compound & space group & case & experimental value & functional & result \\
\hline
smithsonite (ZnCO3) & R-3c & - & volume 9.39 Å³/atom (diffraction) & vdW-DF2 & V/N 10.2 Å³/atom \\
antimony telluride iodide (SbTeI) & C2/m & using the r2SCAN-rVV10 relaxed structure & - & DD-RSH-CAM with spin-orbit coupling & calculated E$_g$ (direct) 1.47 eV \\